monoclinic lithium zirconium oxide by hybrid DFT (HSE06) -> formation energy per atom -2.84 eV per atom [experiment: formation enthalpy -1760.2 kJ/mol, or -3.0405 eV/atom (298.15 K)]
CsGdCdS3 (Cmcm) by DFT (r2SCAN) -> formation energy per atom -1.67 eV per atom
tetragonal yttrium dicarbide (I4/mmm) by DFT (r2SCAN) -> formation energy per atom -0.35 eV per atom [experiment: formation enthalpy -90.9 kJ/mol (give or take 0.059, at 298 K, by Knudsen effusion mass spectrometry)]
Li4TaNb3O12 (R3) by hybrid DFT (HSE06) -> formation energy per atom -2.69 eV per atom